DFT results

formula	space group	system	method	remark	result	experimental value
hcp holmium	P6₃/mmc	-	HSEsol	-	cell volume per atom 31.0 Å3/atom	volume = 31.12 Å³/atom (diffraction)
double perovskite barium magnesium tungstate	-	-	revPBE	-	static dielectric constant κ 27.5	static permittivity = 20 (perovskite, ceramic, microwave frequency)
β-gallium monosulfide	P6₃/mmc	-	BEEF-vdW	-	bulk modulus B0 26 GPa	bulk modulus = 37 GPa
zinc selenite	Pbca	-	GGA-PBEsol	-	lattice parameter a 6.200 Å; b-axis lattice constant 11.925 Å; c 7.268 Å	a = 6.225, b = 11.976, c = 7.188 Å (diffraction, on the paper's own axes)
Sr₂ZnSn₂OS₆	P4̄2₁m	-	r²SCAN	-	calculated bandgap energy 2.45 eV	band gap = 3.52 eV (tetragonal)
CsErZnTe₃	Cmcm	-	r²SCAN	-	cell volume per atom 36.4 Å3/atom	volume = 35.01 Å³/atom (153 K, diffraction)
LiSn₂As₂	R3̄m	-	GGA-PBE	-	E_form -0.25 eV/atom	-
cubic lutetium dihydride	-	-	r2SCAN0	-	Debye temp. 412 K	Debye temperature = 361 K
Co₃Sn₂S₂	R3̄m	-	MS2	-	E_form -0.34 eV/atom	-
tritantalum pentanitride	Cmcm	at the r2SCAN geometry	QSGW with the vertex	-	calculated bandgap energy 2.57 eV	-
potassium hexafluoroyttrate	P2₁/c	-	BLYP	-	calculated bandgap energy 6.39 eV	-
Zn₂In₂S₅	R3m	geometry optimized at the r²SCAN+rVV10 level	PBEsol-1/2	-	calculated minimum direct band gap 1.27 eV	band gap = 2.65 eV (IIIa, 77 K, direct, E perpendicular to c, reflection)
double perovskite tricalcium tungstate	-	-	B3LYP	-	lattice parameter a 5.573 Å; b-axis lattice constant 5.847 Å; c 9.792 Å; β angle 124.42 °	a = 5.54, b = 5.79 Å (powder XRD, on the paper's own axes)
Ti₂InC MAX phase	-	-	rVV10	-	elastic stiffness constant C33 242 GPa; elastic stiffness constant C44 84.1 GPa; elastic stiffness constant C66 106 GPa	-
monoclinic nickel diphosphide	-	-	GGA-PBEsol	-	calculated minimum direct band gap 0.26 eV	optical gap = 0.73 eV (298 K)
corundum-type dititanium trioxide	-	-	PBE+D3	-	longitudinal sound speed 8.58 km s⁻¹; transverse speed of sound 4.36 km s⁻¹; Debye temp. 668 K	longitudinal speed of sound = 8.523 km/s (α-Al2O3 type, 300 K, Hill average of single-crystal constants, ultrasonic pulse), transverse speed of sound = 4.543 km/s (α-Al2O3 type, 296 K, Hill average of single-crystal constants, ultrasonic pulse), Debye temperature = 674 K (corundum, calorimetric)
NbS₂Cl₂	C2/m	-	HSE06+D3	-	cell volume per atom 20.6 Å3/atom	volume = 21.90 Å³/atom (diffraction)
cubic Laves phase ZrCo₂	-	-	RPBE	-	cell volume per atom 14.1 Å3/atom	volume = 13.89 Å³/atom (diffraction)
Cu2ZnSnSe4	I-42m	-	rev-vdW-DF2	-	cell volume per atom 23.5 Å3/atom	volume = 22.93 Å³/atom (diffraction)
sphalerite-type copper monofluoride	-	-	r²SCAN	-	E_form -0.93 eV/atom	-
defect chalcopyrite mercury selenogallate	I4̄	-	GGA-PBE	-	E_form -0.51 eV/atom	-
cubic boron monophosphide	-	-	GGA-PBEsol	-	polycrystalline shear modulus G 163 GPa; isotropic modulus of elasticity E 371 GPa; Poisson coefficient ν in the isotropic approximation 0.136; elastic stiffness constant C11 346 GPa; elastic stiffness constant C12 81.1 GPa; elastic stiffness constant C13 81.1 GPa	shear modulus = 136 GPa, Young's modulus = 324 GPa, Poisson's ratio = 0.19, C11 = 315 GPa (zincblende), C12 = 100 GPa (zincblende, 298 K, Brillouin scattering)
indium monoiodide	Cmcm	-	r2SCAN+D4	-	cell volume per atom 36.8 Å3/atom	volume = 37.20 Å³/atom (diffraction)
silver gallium ditelluride	I4̄2d	-	r2SCAN+D3	without LO-TO splitting	highest-frequency Γ mode without LO–TO splitting 206 cm-1	-